Compound & Space group & Case & measured & Method & Remark & Result \\
\hline
MgZn2O3 & No. 119 & - & MgZn2O3 (alloy, P63mc): band gap = 3.99 eV (film, optical transmission) & HSE06 hybrid DFT & - & calculated bandgap energy 3.0 eV \\
C54 titanium digermanide & No. 70 & - & - & MS-PBEl & - & average DOS within approximately ±0.2 eV of the Fermi level 0.350 states/eV per atom \\
H2HgNCl & No. 51 & +1% uniaxial strain along [010], other dimensions held & - & r2SCAN+D3(BJ) & - & calculated bandgap energy 3.0 eV \\
MgCdSi2Sb2P2 & C2 & - & - & PET-OMat-S (machine-learned potential) & - & bulk modulus 53 GPa \\
Ta6Ge2P & No. 189 & - & - & PET-OMat-S (machine-learned potential) & - & C44 115.8 GPa; νH 0.292; longitudinal acoustic velocity (polycrystalline average) 4.839 km s⁻¹; aggregate shear-wave velocity VS 2.623 km s⁻¹; Debye characteristic temperature from elastic data 341.5 K \\
Fr2MoCuI6 & Fm-3m & - & - & GGA-PBEsol & not the ground state & cell volume per atom 36 A^3/atom \\
ScTi2N & No. 65 & - & - & HSE06 hybrid DFT & - & calculated bandgap energy 0.0 eV \\
In4PAsSb2 & Pmm2 & - & - & optPBE-vdW & - & lowest optical phonon frequency at Γ (imaginary shown as negative) 33.54 1/cm \\
CuHf3N4 & No. 221 & - & - & GGA-PBEsol & - & bulk modulus 269 GPa \\
beryllium peroxide & No. 205 & - & - & rMS-RPBEl & - & calculated minimum direct band gap 4.644 eV \\
PbCaO2 & No. 62 & at 8 GPa & - & vdW-DF3-opt2 & - & cell volume per atom 15 A^3/atom \\
Y2PdSi & Amm2 & - & - & WC & doubtful: the cell isn't fully relaxed & cell volume per atom 22 A^3/atom \\
H2GaBr5 & P1 & - & - & rVV10 & - & formation energy from the elements -0.7 eV per atom \\
Nb3Mo4 & No. 166 & - & - & DFT-LDA & - & calculated bandgap energy 0.0 eV \\
NaBeN & No. 194 & - & - & MACE-MPA-0 (machine-learned potential) & without LO-TO splitting & maximum zone-center phonon frequency (no LO-TO splitting) 652 1/cm \\
Hf3Rh6Zn2Ga & No. 71 & - & - & r2SCAN+SOC & - & average DOS within approximately ±0.4 eV of the Fermi level 0.431 states/eV per atom \\